DFT results

formula	symmetry	case	method	remark	result	experimental value
SiSb	P6$_3$/mmc, hexagonal	-	DFT (PBEsol)	-	G$_{Hill}$ 25.10 GPa; Young's modulus E in the Hill approximation 66.31 GPa; total-energy difference E − E_P$\bar{6}$m2 -246.6 meV atom⁻¹; Poisson's ratio from the Hill-averaged bulk and shear moduli 0.321	-
gallium germanide (Ga$_{13}$Ge$_2$)	R$\bar{3}$m, rhombohedral	-	DFT (PBE)	-	atomic volume 24.5 Å3/atom	-
strontium zirconium lead oxide (Sr$_2$ZrPbO$_6$)	Fm$\bar{3}$m, cubic	-	r2SCAN meta-GGA	doubtful	hole eff. mass (directional harmonic avg.) 1.299 m₀	-
ordered NaGa$_{0.5}$Al$_{0.5}$O$_2$	Pc, monoclinic	-	DFT (PBEsol)	-	hole eff. mass (directional harmonic avg.) 3.040 m₀	-
rutile SnO2	P42/mnm	-	rigid-ion Morse (force field)	-	atomic volume 12.0 Å3/atom	volume = 11.92 Å³/atom (diffraction)
potassium scandium lead oxide (KScPb$_2$O$_6$)	Amm2, orthorhombic	-	PW91+U	doubtful	density of states N(E) averaged over approximately E$_F$ ± 0.2 eV 0.061 states/eV per atom	-
pyrochlore Bi$_2$Ru$_2$O$_7$	-	under biaxial strain of -1% in the (110) plane	r2SCAN meta-GGA	-	atomic volume 12.2 Å3/atom	-
gallium aluminum antimonide (Ga$_2$AlSb$_3$)	Cc, monoclinic	-	r2SCAN meta-GGA	-	a 7.532 angstrom; length of lattice vector b 13.04 angstrom; cell parameter along the c axis 7.534 angstrom; theoretical density 5.061 g cm⁻³; avg. NN distance r$_{NN}$ 2.659 angstrom; cell angle beta (conventional cell) 109.5 degrees	-
TaPt2Te6	C2/m	-	DFT-LDA	doubtful: it includes the strain energy of another functional's geometry	formation energy per atom -0.28 eV atom⁻¹	-
ordered W$_{0.5}$Mo$_{0.5}$Te$_2$	P$\bar{6}$m2, hexagonal	+3% (0001) biaxial strain, out-of-plane dimension fixed	DFT-LDA	-	calculated bandgap 0.45 eV	-
TaSbO5	Pm	-	PET-OMat-S (machine-learned potential)	-	softest optical mode frequency at q = 0 (negative if unstable) 59.16 cm^-1	-
ScGeSbTe4	Cmme	-	DFT (PBEsol)	doubtful: it includes the strain energy of another functional's geometry	formation energy per atom -0.37 eV atom⁻¹	-
strontium hafnium zirconium oxide (Sr$_3$HfZr$_2$O$_9$)	P4/mmm, tetragonal	-	r2SCAN meta-GGA	doubtful	hole eff. mass (directional harmonic avg.) 1.266 m₀	-
cubic CoSe$_2$	-	-	SevenNet-0 (machine-learned potential)	-	formation energy per atom -0.29 eV atom⁻¹	formation enthalpy = -92.5 kJ/mol (298.15 K, from cell measurements at 343 to 431 K, electrochemical cell)
ordered W$_{0.5}$Mo$_{0.5}$	Cmmm, orthorhombic	-	DFT-LDA	-	longest Mo bond length in the first coordination shell 2.713 angstrom	-
HfVCSi	R3m, rhombohedral	-	DFT (PBEsol)	-	atomic volume 13.3 Å3/atom	-
lithium niobium osmium oxide (Li$_2$NbOsO$_6$)	R3, rhombohedral	under biaxial strain of +2.4% in the (0001) plane	SevenNet-0 (machine-learned potential)	-	elastic strain energy 6.348 meV atom⁻¹; half-trace of the in-plane stress tensor (compression negative) 4.003 GPa	-
lithium manganese vanadium oxide (Li$_2$MnV$_3$O$_8$)	R3m, rhombohedral	-	revTPSS	-	hole eff. mass (directional harmonic avg.) 2.581 m₀; max. atomic spin moment m$_s$ 4.212 μ_B	-
TiSnAs$_2$S$_2$	Imm2, orthorhombic	-	optB88-vdW	doubtful: it includes the strain energy of another functional's geometry	formation energy per atom -0.53 eV atom⁻¹	-
PdAuSn4Sb4	C222	-1.2% uniaxial strain along [010]	DFT (PBE)	-	elastic strain energy 0.000 meV atom⁻¹; tension-positive uniaxial stress -0.746 GPa	-
lanthanum lutetium oxide (LaLuO$_3$)	R$\bar{3}$c, rhombohedral	-	DFT (PBE)	-	hole eff. mass (directional harmonic avg.) 0.908 m₀	-
tungsten molybdenum oxide (W$_2$MoO$_9$)	Cmmm, orthorhombic	-	DFT (PBEsol)	-	longest W bond length in the first coordination shell 1.907 angstrom	-
ordered Sn$_{0.5}$Ge$_{0.5}$	P6$_3$mc, hexagonal	-	B3PW91	-	calculated bandgap 0.42 eV	-
Ta5NbN6	P-6	-	SevenNet-0 (machine-learned potential)	-	atomic volume 11.6 Å3/atom	-